Computed values

ordered ScIn0.5Al0.5O3 (R3) | HSE03 | calculated band gap 4.97 eV
InGa3AlN5 (R3m) | DFT (PBE) | calculated band gap 0.79 eV
SrHfO3 (strontium hafnium oxide) (Cmcm) | HSE06@PBE | calculated band gap 5.80 eV [lab value: SrHfO3 (cubic perovskite, Pm-3m): band gap 6.1 eV]
CuRh2O4 (copper rhodium oxide) (Fd-3m), +1.5% strain along the [110] axis, no transverse cell relaxation | AM05 | calculated band gap 0.00 eV
Li5CdAg6Sn4 intermetallic (Fmm2), -3% [001] uniaxial strain | DFT (PBE) | calculated band gap 0.00 eV
YSc2InN4 (yttrium scandium indium nitride) (I-4m2) | HSEsol | calculated band gap 1.76 eV
PrN2 (praseodymium nitride) (Fm-3m), at 6 gigapascals | DFT (PBEsol) (remark: 4f levels left out) | calculated band gap 0.00 eV
Pb3SeO6 (Cmcm) | rVV10 | calculated band gap 1.68 eV
matlockite-type SrFBr, -3% strain along the [110] axis, no transverse cell relaxation | hybrid DFT (HSE06) | calculated band gap 6.46 eV
alpha-alane (AlH3), -1% [0001] uniaxial strain | HSE06@PBE | calculated band gap 3.31 eV [lab value: unstrained AlH3 (R-3c): optical gap 3.72 eV (powder, UV-vis diffuse reflectance absorption edge)]
SnZnS2 (tin zinc sulfide), 2D form, at the lattice parameters of SnZnSe2 | PBE0@PBE | calculated band gap 2.51 eV
KLaTi2O6 (potassium lanthanum titanium oxide) (Fm-3m) | B3LYP | calculated band gap 3.62 eV
PbGa9 intermetallic (C2) | DFT (PBEsol) | calculated band gap 0.00 eV
ordered Ta0.5Nb0.5As0.5P0.5 (Imm2), biaxially strained by +1% in the (100) plane | LDA+SOC | calculated band gap 0.00 eV
delafossite CuInO2 (R-3m) | LAK | calculated band gap 0.86 eV
BaPbHf2O6 (barium lead hafnium oxide) (P4/mmm) | DFT (PBEsol) | calculated band gap 3.38 eV